Calculated properties

Within vdW-DF3-opt1, KMnO4 (Pnma) is found to have a calculated lowest direct bandgap of 2.297 eV.
Within HISS, the YSc₄AlN₆(100) surface (C2/m, no. 12) (4.7 Å film) (remark: doubtful: the cell's symmetry or starting geometry may have kept it from a lower structure) is found to have a calculated lowest direct bandgap of 0.277 eV.
the Zr₂N₂S(11-20) surface (P-3m1, no. 164) (7.2 Å film) was studied in HSE03, where its calculated lowest direct bandgap equals 1.591 eV.
Within LDA, a freestanding sheet of ordered W₀.₆Mo₀.₄S₁.₄Se₀.₆ (Cm, no. 8) (2 layers) is found to have a calculated lowest direct bandgap of 1.222 eV.
In the lab, ScVO4 (I41/amd) shows an optical gap of 3.49 eV (77 K, lowest band of the luminescence excitation spectrum). Within GW (G₀W₀@PBE), zircon-type ScVO₄ is found to have a calculated lowest direct bandgap of 4.771 eV.
the MgZn₂Se₃(100) surface (I-4m2, no. 119) (10.1 Å film) was studied in r²SCAN, where its calculated lowest direct bandgap equals 2.563 eV.
BaScAuTe₃ (Cmcm, no. 63) was studied in HSE06, where its calculated lowest direct bandgap equals 1.051 eV and its directional harmonic mean hole mass ⟨1/mh*⟩⁻¹ equals 0.267 m0.
A thin (100)-oriented layer of Ba₂CdB₂O₆ (about 8 Å thick, with Pb for the outermost Ba) was studied in HSE06, where its calculated lowest direct bandgap equals 4.332 eV.
A freestanding sheet of AuI (C2/m, no. 12) (4 layers) was studied in rVV10, where its calculated lowest direct bandgap equals 1.216 eV.
ordered Cd₀.₄Zn₀.₆S₀.₄Se₀.₆ (Imm2, no. 44) was studied in HSE06, where its calculated lowest direct bandgap equals 1.967 eV.
the KLi₂As(010) surface (Pmmn, no. 59) (9.9 Å film) was studied in HSE06, where its calculated lowest direct bandgap equals 1.466 eV.
Within HSE06+D3(BJ), a freestanding sheet of Pd₂GeO₆ (C2/m, no. 12) (2 layers) is found to have a calculated lowest direct bandgap of 3.312 eV.
the ordered In₀.₅Al₀.₅Te(11-20) surface (R3m, no. 160) (10.1 Å film) was studied in LDA, where its calculated lowest direct bandgap equals 0.458 eV.
the ordered InP₀.₅Sb₀.₅(100) surface (C2, no. 5) (4.4 Å film) was studied in HSEsol (remark: doubtful: the k-mesh, or the interpolation on it, may be too coarse), where its calculated lowest direct bandgap equals 2.171 eV.
A freestanding sheet of SrTl₂O₂ (R-3m, no. 166) (2 layers) was studied in rVV10, where its calculated lowest direct bandgap equals 1.981 eV.
In₂SnMoO₈ (Cmmm, no. 65) was studied in HSE06, where its calculated lowest direct bandgap equals 2.622 eV.
Within HSEsol, a thin (100)-oriented layer of CsBi₂F₇ (about 7 Å thick (on the ordered crystal's own axes), with H for the outermost F) is found to have a calculated lowest direct bandgap of 4.806 eV.
In the lab, Ga0.75Al0.25As (alloy, F-43m) shows a band gap of 1.81 eV (film, 300 K, direct, reflectivity). Within PBE0@PBE, the ordered Ga₀.₇₅Al₀.₂₅As(11-20) surface (P3m1, no. 156) (10.0 Å film) is found to have a calculated lowest direct bandgap of 2.739 eV.
Within HSE06, the (010) surface of LaYSc2O6 (Pmn21) (11.5 Å film) is found to have a calculated lowest direct bandgap of 4.804 eV.
ordered Sn₀.₅Ge₀.₅Te (Cm, no. 8) was studied in PBEsol (remark: doubtful: the gap is so narrow that the bands may be crossed or inverted), where its calculated lowest direct bandgap equals 0.160 eV.
Within HSEsol, a freestanding sheet of AuGaBrI₃ (P1, no. 1) (2 layers) is found to have a calculated lowest direct bandgap of 2.823 eV.
the MgAc₂O₄(100) surface (I4/mmm, no. 139) (9.8 Å film) was studied in HISS, where its calculated lowest direct bandgap equals 3.620 eV.
Within r²SCAN, ordered Cd₀.₈Zn₀.₂S₀.₈Te₀.₂ (Imm2, no. 44) is found to have a calculated lowest direct bandgap of 0.965 eV.
Within v2-sregTM, the In₂Ga₂BAs₅(11-20) surface (R3m, no. 160) (8.0 Å film) is found to have a calculated lowest direct bandgap of 1.127 eV.